Simulation summary

We ran evGW0 on orthorhombic I (r2SCAN+rVV10 optimized structure) and found that its calculated band gap is 2.08 eV. In the lab, it shows a band gap of 1.3 eV.
When LuFe2O4 in R-3m is calculated with optB86b-vdW, the calculated band gap is 0.00 eV. In the lab, it shows a band gap of 0.5 eV (optical spectroscopy).
We ran r²SCAN0 on Cs2CuCl4 in Pnma and found that its calculated band gap is 3.94 eV.
We ran HSE06 on trigonal SbI3 and found that its calculated band gap is 3.05 eV. In experiments on it, the band gap is 2.3 eV.
When NaBa2Cu3S5 in C2/m is calculated with r²SCAN-L, the calculated band gap is 0.52 eV.
We ran LC-ωPBE on CoP2 in P2_1/c (geometry optimized with r2SCAN) and found that its calculated band gap is 4.86 eV. Experimentally, it has a band gap of 0.34 eV (powder, temperature dependence of resistivity).
When hexagonal Na3Sb in P63/mmc (on the r2SCAN+rVV10 structure) is calculated with G0W0@PBE, the calculated band gap is 1.17 eV. As measured, it has a band gap of 1.1 eV (hexagonal, n-type photocathode).
We ran HISS on BaAg2SnS4 in I222 (on the r2SCAN structure) and found that its calculated band gap is 1.84 eV. Experiment gives it a band gap of 1.77 eV (powder, UV-Vis-NIR diffuse reflectance).
We ran HSE06+D3 on rock-salt AgCl and found that its calculated band gap is 2.40 eV. When it is measured, the band gap is 3.2 eV (rock-salt, 300 K, indirect).
We ran r²SCANh on beryllonite (NaBePO4) and found that its calculated band gap is 7.50 eV.
We ran HSE06, corrected for spin-orbit coupling on Ba3NiTa2O9 in P-3m1 and found that its calculated band gap is 4.98 eV.
When ZnAl2O4 spinel in Fd-3m (on the r2SCAN structure) is calculated with an optimally tuned hybrid with spin-orbit coupling, the calculated band gap is 7.53 eV.
When scheelite-type NaIO4 in I4_1/a is calculated with r²SCANh, the calculated band gap is 3.71 eV.
We ran HLE17 on KAg2SbS4 in I-42m (r2SCAN+rVV10 optimized structure) and found that its calculated band gap is 0.86 eV.
We ran rev-vdW-DF2 on Hg7InS6Cl5 in P-1 and found that its calculated band gap is 1.42 eV. Experiment gives Hg7InS6Cl5 (triclinic) a band gap of 2.54 eV.
When delafossite CuFeO2 in R-3m is calculated with r²SCAN+D3, the calculated band gap is 0.63 eV. Experiment gives CuFeO2 (R-3m) a band gap of 1.5 eV (delafossite, indirect, approximate).
We ran revPBE on spherocobaltite (CoCO3) and found that its calculated band gap is 0.66 eV.
We ran PBE on marcasite-type CrSb2 and found that its calculated band gap is 0.00 eV. When it is measured, the band gap is 0.07 eV (marcasite).
We ran r²SCANh on rhombohedral Cs4PbBr6 and found that its calculated band gap is 4.86 eV. Experiment gives Cs4PbBr6 (R-3c) an optical gap of 3.9 eV (Pb2+ A-band transition energy).
When chromite (FeCr2O4) is calculated with rVV10, the calculated band gap is 0.00 eV. Measurements on FeCr2O4 (Fddd) find a band gap of 2.5 eV (single crystal, 10 K, optical conductivity onset from reflectivity).
We ran LAK on Gd(NO3)(OH)2 in P21 and found that its calculated band gap is 4.21 eV.
We ran HSE06 on Bi7O5F11 in C2 (remark: it relaxed far from the starting structure) and found that its calculated band gap is 5.35 eV. Experiment gives Bi7O5F11 (C2) a band gap of 4.05 eV (UV-vis diffuse reflectance).
When zincblende MgS (geometry optimized with r2SCAN) is calculated with DD-r²SCANH, the calculated band gap is 5.69 eV.
When Na2ZnGe2Se6 in I4/mcm is calculated with PBE+D3, the calculated band gap is 1.15 eV. In the lab, Na2ZnGe2Se6 (tetragonal) shows a band gap of 2.36 eV.